First-principles data

crystal; symmetry; system; functional; remark; net moment [μB/atom]; lab value
CoSb2F12; P-1, no. 2; two-dimensional (2D) nanosheet, 1 layer thick; GAM; -; 0.20; -
Mn2B(101); I4/mcm, no. 140; 4.7 Å slab; r²SCAN; doubtful; 1.04; -
FeCo5(010); Cmmm, no. 65; 15.8 Å slab; PBEsol; -; 1.79; -
Cs2VCl4Br2; I4/mmm; -; r²SCAN; -; 0.11; -
MnPtCu2; I4/mmm; (100) surface, 5.5 Å film; HSE06; -; 1.22; -
CrMn2Al(110); P4/mmm, no. 123; 4.0 Å slab; r²SCAN; doubtful; 0.87; -
Sc4Ru3Fe; I4/mmm; (100) surface, 6.7 Å film; PBEsol; doubtful; 0.34; -
La2ZnCrO6(11-20); R-3, no. 148; 8.3 Å slab; HSE06; -; 0.20; -
rhombohedral CrCl3; -; -; r²SCAN; -; 0.75; saturation moment per atom = 0.75 μB (rhombohedral low-temperature phase, in a saturating field, 2 K, magnetization)
BaMn2Bi2(100); I4/mmm, no. 139; 4.5 Å slab; r²SCAN; not the ground state; 1.65; -
NbCr2Mn3Ru6; C2/m, no. 12; -; PBEsol; -; 1.13; -
MnPd2In(110); Fm-3m, no. 225; 8.9 Å slab; AM05; -; 1.11; -
MnGaAl2(100); I4/mmm, no. 139; 5.6 Å slab; r²SCAN; -; 0.81; -
Mn2TiS4; Cm, no. 8; -; r²SCAN; -; 1.42; -
PrVO3; Pm-3m, no. 221; -; MS-PBEl; -; 0.80; -
Ba3FeRuZnO9; P3m1, no. 156; -; HSE06; not the ground state; 0.40; -
GdCoSi3(100); I4mm, no. 107; 8.1 Å slab; r²SCAN; -; 1.48; -
MoSn4S10; C2/m; -; HSE06; -; 0.13; -
rock-salt CrN; Fm-3m; (001) surface, 6.1 Å film; rMS-RPBEl; not the ground state; 1.49; -
MoO2; -; (111)-oriented film, ~8 Å thick, outermost O replaced by Se; HSEsol; doubtful: the run may have ended in a false, metastable or unconverged electronic or spin state; 0.22; -
Ag2MoBr6; R-3; sheet, 2 layers; HSE06; -; 0.22; -
NaTbSe2(11-20); R-3m, no. 166; 8.2 Å slab; HSE06; -; 1.50; -
KLiMnCl6(11-20); P312, no. 149; 12.5 Å slab; r²SCAN; -; 0.33; -
KGdTe2; R-3m, no. 166; -; TASK; -; 1.75; -
CoPt5(010); Cmmm, no. 65; 11.6 Å slab; r²SCAN+rVV10; -; 0.54; -
CoCu3Al4(110); P4/mmm, no. 123; 4.1 Å slab; r²SCAN; -; 0.15; -
CoCu(0001); R-3m, no. 166; 16.4 Å slab; PBEsol; -; 0.80; -
L12 TmPt3; -; -; LDA (VWN); -; 0.46; -
TiTaNbMn3; I4/mmm; -; LDA; -; 0.00; -
SrCuMnTe3; P21/m; (010) surface, 8.3 Å film; r²SCAN+rVV10; -; 0.67; -
VTe2; R3m, no. 160; two-dimensional (2D) nanosheet, N = 2 layers; r²SCAN+D3(BJ); -; 0.33; -
RbTiSe2; C2/c, no. 15; -; r²SCAN; -; 0.25; -